First-principles data

| Crystal | Space group | System | Method | Result | experiment |
|---|---|---|---|---|---|
| CNbTa | P3m1, No. 156 | - | SevenNet-l3i5 (machine-learned potential) | elastic constant C44 75.76 GPa; Poisson's ratio (Hill average) 0.332; longitudinal speed of sound in a polycrystal 5.640 km/s; transverse speed of sound in a polycrystal 2.830 km/s; elastic Debye temperature 390.4 K | - |
| RuSbTi | F-43m, No. 216 | in the TiNiSb lattice | DFT-PBE | density of states within about 0.2 eV of the Fermi level 1.352 states/eV per atom; mean Fermi velocity 2.492 10⁵ m/s | - |
| Fe3Li4MoP4 | Amm2, No. 38 | (100) biaxial strain, ε = -2% | DFT-PBE | net moment 0.25 μB per atom | - |
| Cl3Sb3Sr2Zr2 | Amm2, No. 38 | - | DFT-PBE | density of states within about 0.2 eV of the Fermi level 0.231 states/eV per atom | - |
| NTa | P6_3mc, No. 186 | - | DFT (LDA) | energy of formation -1.10 eV per atom | NTa (hexagonal): formation enthalpy = -251 kJ/mol (298 K) |
| Au2InSnSb2 | R3m | - | DFT-PBE | lattice constant a 4.909 Å; lattice constant c 22.66 Å; density 9.174 g/cm³; mean distance to the nearest neighbour 2.887 Å; shortest distance from Sn to its first shell of neighbours 2.864 Å; longest distance from Sn to its first shell of neighbours 3.444 Å | - |
| Co2O5Sr2 | P4/mmm, No. 123 | FM ordering | DFT-r2SCAN | density of states within about 0.2 eV of the Fermi level 0.401 states/eV per atom; spin polarisation near the Fermi level -79.92 %; largest spin moment on one atom 2.331 μB | SrCoO2.5 (Ima2): ordered moment = 3.12 μB (for Co, give or take 0.13, the larger of two, on the octahedral site, at 10 K, by neutron diffraction, on a powder) |
| GeHg2O5Sn | P3m1, No. 156 | pressure: 4.5 GPa | PBE+D3(BJ) | density of states within about 0.2 eV of the Fermi level 0.191 states/eV per atom | - |